* CaZnGa2Al intermetallic in I-4m2, (001)-plane biaxial strain: -1.5%: r2SCAN+SOC density of states within about 0.2 eV of the Fermi energy 0.176 states/eV per atom, total energy per atom referenced to zero strain 4.153 meV atom⁻¹, mean biaxial stress (tension positive) -2.376 GPa
* ScTiCuGa in P4mm: OFR2 density of states within about 0.2 eV of the Fermi energy 0.936 states/eV per atom, mean carrier speed at the Fermi energy 1.798 10⁵ m/s
* zirconium niobium carbide (Zr2Nb4C3) in P-3m1, in the Ti2Nb4C3 lattice: LDA (VWN) density of states within about 0.2 eV of the Fermi energy 0.700 states/eV per atom
* TiSi4C5 in R3m: PET-OMat-S+D3(BJ) (machine-learned potential) second-order elastic constant C44 44.05 GPa, ν_H 0.289
* cadmium mercury zinc sulfide (Cd3Hg2Zn3S8) in P3m1, under an applied pressure of 4.5 GPa: RS-DDH theoretical E_gap 1.8 eV
* orthorhombic copper germanium selenide, +1% equibiaxial strain in (001), other strain components zero: r2SCAN+D3(BJ) density of states within about 0.2 eV of the Fermi energy 0.137 states/eV per atom
* indium cadmium arsenide (InCdAs2) in P2/m: DFT-HSE06 theoretical E_gap 0.0 eV
* HfSnSi2O8 in I-4m2: PET-OMat-S (machine-learned potential) incompressibility 199 GPa
* InGe2SbSe5 in P3m1: r2SCAN+rVV10 volume 25 Å3/atom
* Cu2ZnGeTeS3 in Cm: DFT-HSE06 formation energy referenced to the I-42m phases of Cu2ZnGeTe4 and Cu2ZnGeS4 35.63 meV atom⁻¹
* Cr2FeCoAl8 intermetallic in I4/mmm: AM05 (remark: not the ground state) formation energy -0.2 eV/atom
* barium titanium tantalum oxide (Ba2TiTaO6) in Fm-3m: DFT (LDA) formation energy -3.5 eV/atom
* hafnium iridium boride (HfIr2B2) in I4/mmm, in the HfCo2B2 lattice: DFT (LDA) theoretical E_gap 0.0 eV
* strontium gold bismuth antimonide (Sr4Au4Bi3Sb) in P-43m: MACE-MPA-0 (machine-learned potential) volume 31 Å3/atom
* half-Heusler TiIrSb in F-43m, -2.4% strain applied along the [110] axis: DD-RSH-CAM theoretical E_gap 1.4 eV; vs experiment: unstrained TiIrSb (F-43m): optical gap 2.4 eV (diffuse reflectance)
* titanium vanadium tin oxide (TiVSn2O8) in Immm: DFT-HSE06 formation energy -2.3 eV/atom
* In5AlAs3P3 in P3m1: PET-MAD-S 1.6 (machine-learned potential) Hill-averaged shear modulus G_H 29.02 GPa, Hill-averaged Young's modulus 75.37 GPa, second-order elastic constant C11 105.6 GPa, second-order elastic constant C12 43.33 GPa, second-order elastic constant C13 35.89 GPa, second-order elastic constant C33 120.0 GPa
* AlB3P4 in Cm, (010)-plane biaxial strain: +0.8%: DFT-r2SCAN maximum distance from P to its first-shell neighbors 2.312 Å, out-of-plane strain ε_⊥ for the (010) orientation -0.255 %
* potassium calcium cadmium antimonide (K2CaCdSb2) in P-4m2: DFT-PBEsol second-order elastic constant C33 36.23 GPa, second-order elastic constant C44 9.53 GPa, ν_H 0.259, polycrystalline longitudinal elastic wave velocity v_l 3.218 km/s, transverse sound velocity v_t of the polycrystalline aggregate 1.834 km/s, elastic Debye temperature θ_D 188.2 K
* In7Sn2 intermetallic in P-31m, (11-20)-plane biaxial strain: +0.8%: PET-OMat-S (machine-learned potential) volume 28 Å3/atom
* C4N6 in Cmce, at 6 GPa: HSE06+D3(BJ) theoretical minimum direct band gap 2.664 eV
* Ca4N2ClI in R-3m, (11-20)-plane biaxial strain: +1.2%: DFT-HSE06 (remark: without LO-TO splitting) top zone-centre optical mode 490 cm^-1
* lithium gold chloride (Li3AuCl4) in R3m: r2SCAN50+SOC theoretical E_gap 5.9 eV
* Ba2GaSbO6 in Fm-3m: HISS+SOC wavenumber of the lowest-lying optical phonon at the Brillouin zone centre (negative if imaginary) 139.6 cm^-1
* Al4Se3S in Cm: rVV10 incompressibility 32 GPa
* barium magnesium selenide (Ba4MgSe5) in R-3m: mBEEF volume 33 Å3/atom
* TaMo3 intermetallic in P4/nmm: DFT-r2SCAN volume 16 Å3/atom
* Sc6Ni2PdZn3 in Cmmm: PET-OMat-S (machine-learned potential) incompressibility 84 GPa
* rubidium thallium indium bromide (Rb2TlInBr4) in P2/m: RS-DDH theoretical E_gap 4.5 eV
* Ta3Mo2 intermetallic in R-3m: DFT-r2SCAN volume 17 Å3/atom
* AgAlO2 in P63/mmc, +1.5% biaxial strain in the (11-20) plane: WC theoretical E_gap 1.3 eV; vs experiment: unstrained AgAlO2 (β, cristobalite type): band gap 2.95 eV
* Ga2Al2PBi3 in P3m1: PET-MAD-S 1.6 (machine-learned potential) incompressibility 49 GPa